First-principles data

compound; symmetry; system; theory; average volume per atom [Å³ per atom]; measured
POCl; P4/nmm; -; r2SCAN+D3(BJ); 14.4; -
Ca6HfSe5S3; Fmm2; -; r2SCAN; 26.1; -
Ni3Si; Pm-3m; -; rev-vdW-DF2; 10.6; -
Ta3VRh4; I4/mmm; -; MS1; 15.0; -
CaNi3ZnAl; P2/m; under uniaxial strain of -0.5% in the [100] direction; BEEF-vdW; 15.4; -
ZrSSe; P21/m; (100)-plane biaxial strain: +1.5%; LDA; 23.1; -
YMn2Ga2C; P4/mmm; under uniaxial strain of -3% in the [100] direction; HSE06; 15.2; -
MgSc2Pd3; P4/mmm; at a pressure of 5 GPa; AM05; 16.2; -
V4Mn5Os; Cmmm; -; PBEsol; 11.7; -
ordered SnSe0.5Te0.5; Pmm2; -; optPBE-vdW; 31.8; -
PbCd3S4; Cm; (100)-plane biaxial strain: +3%; PBEsol; 26.1; -
HgZn3SeTe3; Amm2; -; MACE-MPA-0 (machine-learned potential); 30.0; -
ordered LaGe0.5Si0.5; Pmc21; -; PBEsol; 25.3; -
Cs2Sb2SSe3; P1; -; PBEsol; 38.7; -
TaCu2Al; P4/mmm; -; HSE06; 14.3; -
BaGeAs2O8; C2/m; -2% biaxial strain in the (001) plane; rMS-RPBEl; 14.4; -
CuZn2Ga; Pmm2; -; r2SCAN; 13.8; -
Ba2GeTe2F2; P-4m2; -; r2SCAN; 29.4; -
Hf3Pt2Au; P4/mmm; -; PBEsol; 18.2; -
MgTiF6; Fm-3m; -; HSE06; 14.2; -
Fe3GaSn2; P6/mmm; -; r2SCAN; 17.1; -
gray As; R-3m; -; r2SCAN+rVV10; 21.8; volume = 21.53 Å³/atom (diffraction)
TiTaAu; P4/nmm; -; r2SCAN; 17.2; -
MgPb2SnTe4; P2/m; -; r2SCAN; 32.1; -
HfTiInN; P-3m1; -; r2SCAN; 15.6; -
fergusonite LuNbO4; C2/c; -; HSE06; 11.9; -
Sc2InO; R-3m; -; r2SCAN+D3(BJ)-ATM; 16.6; -
WMoRuNi; Pmm2; -; MACE-MPA-0 (machine-learned potential); 14.1; -
Rh2Cu3; R-3m; -; HSE06; 12.7; -
Zn3SSe2; I-4m2; -; PBEsol; 21.2; -
Sr2Mg4Pt2SnPb; Amm2; -; r2SCAN+SOC; 24.9; -
Ru4NiPdAl4; Amm2; -; r2SCAN; 13.3; -